{"formula": "HfNi4S4", "sg": "I-42m", "case": "+0.5% biaxial strain in the (110) plane", "xc": "DFT-PBEsol", "mean atomic volume [Å³ per atom]": 16.1}
{"formula": "Fe4CoNi15 intermetallic", "sg": "P4/mmm", "case": "under uniaxial strain of -3% in the [110] direction", "xc": "DFT-r2SCAN", "mean atomic volume [Å³ per atom]": 10.7}
{"formula": "La2CoSiGe", "sg": "Cm", "case": "-0.8% uniaxial strain along [100]", "xc": "DFT-PBEsol", "mean atomic volume [Å³ per atom]": 21.8}
{"formula": "MgAg2SnS4", "sg": "I-42m", "xc": "WC", "mean atomic volume [Å³ per atom]": 23.7}
{"formula": "inverse perovskite Ca3SnO", "case": "under uniaxial strain of +0.75% in the [111] direction", "experimental value": "unstrained Ca3SnO (Pm-3m): volume 22.59 Å³/atom (diffraction)", "xc": "HSE12s", "mean atomic volume [Å³ per atom]": 22.7}
{"formula": "orthorhombic perovskite CaVO3", "xc": "PET-OMAD-S (machine-learned potential)", "mean atomic volume [Å³ per atom]": 10.4}
{"formula": "Heusler Co2MnGa", "sg": "Fm-3m", "case": "(001) plane strained biaxially by +3.6%", "xc": "AM05", "mean atomic volume [Å³ per atom]": 11.5}
{"formula": "n-decane (C10H22)", "experimental value": "volume 7.93 Å³/atom (150 K, diffraction)", "xc": "r²SCAN+D3(BJ)", "mean atomic volume [Å³ per atom]": 7.3}
{"formula": "Cu2InSn intermetallic", "sg": "Pmmn", "case": "initial structure: P21/m", "xc": "DFT-PBEsol", "mean atomic volume [Å³ per atom]": 18.1}
{"formula": "RuIrO4", "sg": "Cmmm", "case": "+3% uniaxial strain along [010]", "xc": "PET-OMat-S (machine-learned potential)", "mean atomic volume [Å³ per atom]": 11.0}
{"formula": "Cu2ZrTe3", "sg": "Imm2", "case": "at 2 GPa", "xc": "WC", "mean atomic volume [Å³ per atom]": 27.6}
{"formula": "W4Ni intermetallic", "sg": "I4/m", "case": "(001) plane strained biaxially by -2%", "xc": "DFT-r2SCAN", "mean atomic volume [Å³ per atom]": 14.8}
{"formula": "ScBiS3 (scandium bismuth sulfide)", "sg": "P-1", "case": "ordering with P-1 symmetry, 75% of pairs unlike", "xc": "PET-OMat-S (machine-learned potential)", "mean atomic volume [Å³ per atom]": 25.4}
{"formula": "L12 FePd3", "case": "under 7.5 GPa", "xc": "SevenNet-l3i5 (machine-learned potential)", "mean atomic volume [Å³ per atom]": 14.2}
{"formula": "Fe2Ni3Cu", "sg": "P4/mmm", "case": "-0.75% biaxial strain in the (110) plane", "xc": "EAM (force field)", "mean atomic volume [Å³ per atom]": 11.3}
{"formula": "NbVMo4 intermetallic", "sg": "P21/m", "case": "(001) plane strained biaxially by +1.2%", "xc": "DFT-PBEsol", "mean atomic volume [Å³ per atom]": 15.4}